{"compound": "NaSrCaGeN3", "space_group": "C2/c, monoclinic", "method": "HSE06 hybrid DFT", "theoretical bandgap [eV]": 3.1}
{"compound": "cadmium telluride CdTe3", "space_group": "C2/c, monoclinic", "method": "HSE06 hybrid DFT", "theoretical bandgap [eV]": 0.4}
{"compound": "intermetallic Li2AuSn2", "space_group": "I41/amd, tetragonal", "method": "r2SCAN meta-GGA", "theoretical bandgap [eV]": 0.0}
{"compound": "Rb3CuO2F2", "space_group": "Cmcm", "method": "HSE06 hybrid DFT", "theoretical bandgap [eV]": 3.1}
{"compound": "cesium zinc indium telluride CsZnInTe3", "space_group": "C2/c, monoclinic", "method": "HSE06 hybrid DFT", "theoretical bandgap [eV]": 2.2}
{"compound": "Sb8Se9S3", "space_group": "P-1, triclinic", "method": "r2SCAN+rVV10", "theoretical bandgap [eV]": 1.1}
{"compound": "Hf2W6Be6SiC12", "space_group": "C2/m, monoclinic", "method": "HSE06 hybrid DFT", "theoretical bandgap [eV]": 0.0}
{"compound": "TlNbI3Br2Cl", "space_group": "P1, triclinic", "method": "G0W0 with spin-orbit coupling", "theoretical bandgap [eV]": 1.6}
{"compound": "sulvanite-type copper tantalum telluride", "method": "HSE06 hybrid DFT", "theoretical bandgap [eV]": 1.9}
{"compound": "lead bismuth indium telluride Pb3Bi3InTe8", "space_group": "R-3m, rhombohedral", "method": "HSE06 hybrid DFT", "theoretical bandgap [eV]": 0.0}
{"compound": "rhombohedral perovskite lanthanum gallate", "method": "HSE06 hybrid DFT", "theoretical bandgap [eV]": 5.5, "observed": "LaGaO3 (Pnma): band gap 4.4 eV"}
{"compound": "lead hafnium titanium oxide Pb4Hf3TiO12", "space_group": "R3, rhombohedral", "method": "DD-r2SCANH with spin-orbit coupling", "theoretical bandgap [eV]": 4.2}
{"compound": "triclinic ruthenium tetraphosphide", "method": "r2SCAN meta-GGA", "theoretical bandgap [eV]": 1.3, "observed": "band gap 0.64 eV (h, triclinic, powder, 400 to 550 K, thermal gap, twice the resistivity activation energy, resistivity vs temperature)"}
{"compound": "manganese titanium oxide Mn2TiO6", "space_group": "P42/mnm, tetragonal", "method": "HSE06 hybrid DFT", "theoretical bandgap [eV]": 1.9}
{"compound": "lanthanum hafnium tantalum oxide LaHfTaO6", "space_group": "Pna21, orthorhombic", "method": "r2SCANh", "theoretical bandgap [eV]": 5.5}
{"compound": "gamma-magnesium orthosilicate", "method": "GW (G0W0 from r2SCAN)", "theoretical bandgap [eV]": 8.7, "observed": "Mg2SiO4 (forsterite, Pnma): band gap 7.8 eV"}
{"compound": "silver gold tin phosphide Ag3Au3Sn10P12", "space_group": "R3m, rhombohedral", "method": "HSE06 hybrid DFT", "theoretical bandgap [eV]": 0.9}
{"compound": "intermetallic Sc4Zr5", "space_group": "P6/mmm, hexagonal", "method": "r2SCAN meta-GGA", "theoretical bandgap [eV]": 0.0}
{"compound": "Lu7ThV5Re2OsB32", "space_group": "Pm", "method": "HSE06 hybrid DFT", "theoretical bandgap [eV]": 0.0}
{"compound": "yttrium tungsten molybdenum boride Y2WMoB8", "space_group": "Pmc21, orthorhombic", "method": "HSE06 hybrid DFT", "theoretical bandgap [eV]": 0.5}
{"compound": "AlSe2O5F", "space_group": "P2/c", "method": "HSE06 hybrid DFT", "theoretical bandgap [eV]": 5.9}
{"compound": "Na6Pd3TeS5", "space_group": "Cm, monoclinic", "method": "HSE06 hybrid DFT", "theoretical bandgap [eV]": 0.9}
{"compound": "barium bismuth oxide Ba5Bi6O18", "space_group": "R-3, rhombohedral", "method": "r2SCAN meta-GGA", "theoretical bandgap [eV]": 0.4}
{"compound": "ScSbO4", "space_group": "P21/c", "method": "HSE06 hybrid DFT", "theoretical bandgap [eV]": 4.1}
{"compound": "Zr3TiNb4O12N4", "space_group": "P1, triclinic", "method": "HSE06 hybrid DFT", "theoretical bandgap [eV]": 2.9}
{"compound": "cesium iron telluride CsFe3Te3", "space_group": "P-3, trigonal", "method": "r2SCAN+rVV10", "theoretical bandgap [eV]": 0.2}
{"compound": "AgPbZrVO6", "space_group": "R3m", "method": "DD-RSH-CAM with spin-orbit coupling", "theoretical bandgap [eV]": 3.4}
{"compound": "AsTe2", "space_group": "P21/c, monoclinic", "method": "r2SCAN+rVV10", "theoretical bandgap [eV]": 0.0}
{"compound": "Ca2(O2)Cl2", "space_group": "C2/m, monoclinic", "method": "r2SCAN+rVV10", "theoretical bandgap [eV]": 4.1}
{"compound": "NbNOF6", "space_group": "P42cm", "method": "HSE06 hybrid DFT", "theoretical bandgap [eV]": 5.4}
{"compound": "lutetium scandium oxide Lu3ScO6", "space_group": "Ia-3, cubic", "method": "r2SCAN meta-GGA", "theoretical bandgap [eV]": 4.2}
{"compound": "BiCl3 (bismuth trichloride)", "space_group": "R-3c, rhombohedral", "method": "G0W0 with spin-orbit coupling", "theoretical bandgap [eV]": 2.6}